DFT (r2SCAN) predicts that WMoSi [R3m] (remark: without LO-TO splitting) has a highest-frequency Γ mode without LO–TO splitting of 373 cm^-1. DFT (PBEsol) predicts that cubic NbC (under 2.5 GPa) has a cell length a of 4.439 angstrom, a density ρ of 7.970 g/cm3, a mean distance to the closest neighbouring atom of 2.219 angstrom, a minimum distance from Nb to its nearest neighbors of 2.219 angstrom, a longest Nb–neighbour distance in the first coordination sphere of 2.219 angstrom and a relative volume change of -0.765 %. When NbC (face-centred cubic, Fm-3m) at ambient pressure is measured, the density is 7.82 g/cm³. When NbC (rock salt, Fm-3m) at ambient pressure is measured, a = 4.477 Å. EAM (force field) gives tetragonal W3Mo [P4/mmm, no. 123] a VRH shear modulus G of 148.7 GPa, a Young's modulus E in the Hill approximation of 381.7 GPa, an elastic constant C11 of 493.4 GPa, an elastic constant C12 of 199.5 GPa, an elastic constant C13 of 192.7 GPa and an elastic constant C33 of 490.6 GPa. PET-MAD-S 1.6 (machine-learned potential) predicts that TiMo3 [Cmmm] has a cell volume per atom of 16 Å³ per atom. PET-OMAD-S (machine-learned potential) predicts that alpha-GeTe [R3m] has a cell volume per atom of 26 Å³ per atom. As measured, GeTe (Fm-3m) has a volume of 27.16 Å³/atom (diffraction). DFT (PBEsol) predicts that tetragonal rutile SnO2 (under biaxial strain of +3% in the (001) plane) (remark: without LO-TO splitting) has a highest-frequency Γ mode without LO–TO splitting of 684 cm^-1. When unstrained SnO2 (rutile, P42/mnm) is measured, the highest zone-centre phonon is 779.2 cm⁻¹ (powder, Raman). MS2 gives tetragonal B2SbP [P-4m2, no. 115] a cell volume per atom of 14 Å³ per atom. PBE+D3(BJ) predicts that rhombohedral Al2NP [R3m, no. 160] has a heat of formation of -0.7 eV per atom.